First-principles data

Crystal & Symmetry & Case & Theory & Remark & Result & measured \\
\hline
trigonal ordered Sn0.0625Ge0.8125Si0.125 & P3m1, No. 156 & germanium-site indium (site 8 of 13), 1-in-39 replacement & r2SCAN & doubtful: it includes the strain energy of another functional's geometry & ΔE_sub 0.80 eV & - \\
monoclinic CaSc2ZrO6 & P2_1/c, No. 14 & - & PBEsol & - & V/N 12.6 Å³ per atom & - \\
tetragonal ordered AlP0.4As0.6(100) surface & I-4m2, No. 119 & 7.9 Å thin film & HSE06 & - & calculated VBM–CBM gap 1.84 eV & - \\
hexagonal NiCu & P-6m2, No. 187 & copper-site cobalt, x_Co = 5.56% & PBEsol & doubtful & maximum local spin moment 1.696 μ_B & - \\
β-brass (CuZn) & Pm-3m, No. 221 & (110) surface plane, 6.2 Å thin film & PBEsol & - & surface energy per unit area 1.38 J m-2 & - \\
GeBi4Te7 & P-3m1 & Pb substituting for Bi (site 2 of 2), 1 in 12 & r2SCAN+rVV10 & - & cell parameter a 4.354 Å; cell parameter along the c axis 24.19 Å; mean dopant-site bond length (CN = 6) 3.211 Å; change in average atomic volume -0.599 % & - \\
Sb2SeTe2 & R3m & sheet, 2 layers & r2SCAN+D4 & - & calculated direct gap Eg,dir 0.502 eV & bulk Sb2SeTe2 (R-3m): band gap 0.34 eV (296 K, optical transmission) \\
tetragonal TaRu2Al(110) surface & P4/mmm, No. 123 & 6.5 Å thin film & PBEsol & - & average distance from each atom to its closest neighbor 2.588 Å; slab thickness d between the centres of the outermost atoms 4.579 Å; shortest nearest-neighbor distance 2.519 Å & - \\
hcp Ni & P63/mmc & - & PBEsol & - & N(E) within ~0.2 eV of EF 2.039 states/eV per atom; mean Fermi speed 2.131 10⁵ m/s; spin polarisation near the Fermi level -83.75 %; maximum local spin moment 0.708 μ_B & Ni (Fm-3m): ordered moment 0.6 μB (for Ni, reduced to saturation at 0 K) \\
NbRu2Al & P4/mmm & - & LDA & - & N(E) within ~0.2 eV of EF 0.302 states/eV per atom; mean Fermi speed 4.530 10⁵ m/s & - \\
tetragonal Na2K2HCl3 & I4/mmm, No. 139 & - & PBEsol & doubtful: the cell and its end members may not have kept one structure & energy of mixing ΔE_mix (reference states: NaKCl2 and NaKH2, both in space group P4/mmm) 19.91 meV atom⁻¹ & - \\
Zr3Si3N8 & R3 & neutral Zr vacancy, 28-atom cell & r2SCAN & - & calculated maximum gap around the Fermi energy 1.428 eV; calculated E_gap (HOMO-LUMO) 0.161 eV & - \\
fcc copper(110) surface & - & 8.9 Å thin film & PBEsol & - & average distance from each atom to its closest neighbor 2.471 Å; slab thickness d between the centres of the outermost atoms 7.424 Å; shortest nearest-neighbor distance 2.457 Å & - \\
monoclinic Na3Li3Cl4Br2 & C2/m, No. 12 & - & PBEsol & - & bulk modulus B0 27 GPa & - \\
tetragonal TiAgAl2 & P4/mmm, No. 123 & - & EAM (force field) & doubtful: it relaxed to a cell whose proportions differ from the given one's by over 8%; without LO-TO splitting & highest phonon wavenumber at q = 0 (without LO–TO splitting) 274 cm-1 & - \\
tetragonal ThRhSi3(100) surface & I4mm, No. 107 & 4.2 Å thin film & r2SCAN & doubtful & N(E) within ~0.2 eV of EF 0.471 states/eV per atom & - \\
monoclinic ordered W0.5Mo0.5Si2 & C2/m, No. 12 & - & PET-MAD-S 1.6 (machine-learned potential) & - & E_f -0.39 eV per atom & - \\
rhombohedral Ta3CN2 & R32, No. 155 & tantalum-site molybdenum, 1-in-12 replacement & r2SCAN+SOC & - & N(E) within ~0.4 eV of EF 0.381 states/eV per atom & - \\
SnSeS & - & free-standing 2D crystal & PET-MAD-S 1.6+D3(BJ) (machine-learned potential) & doubtful: the cell and its end members may not have kept one structure & E_mix (reference: SnS2 and SnSe2 sheets of the same type) 6.185 meV atom⁻¹ & - \\
rhombohedral LuInScAlO6 & R3, No. 146 & - & PBEsol & - & ε(0) 15.1 & - \\
hexagonal AuCu(11-20) surface & P-6m2, No. 187 & 8.6 Å thin film & PBEsol & - & work function Φ 4.91 eV & - \\
cubic CsRbKCrF6 & F-43m, No. 216 & - & HSE06 & - & total magnetic moment per atom 0.30 Bohr magnetons per atom & - \\
Na3As-type trirubidium antimonide(0001) surface & - & 5.6 Å thin film & HSE06@PBE & - & valence band maximum below the vacuum level 2.40 eV & Rb3Sb (P63/mmc): ionisation energy 2.2 eV (film, effective photoemission threshold of photocathode) \\
trigonal RhAsI & P3m1, No. 156 & free-standing 2D crystal, 1L nanosheet & PBEsol & doubtful & work function Φ 4.62 eV & - \\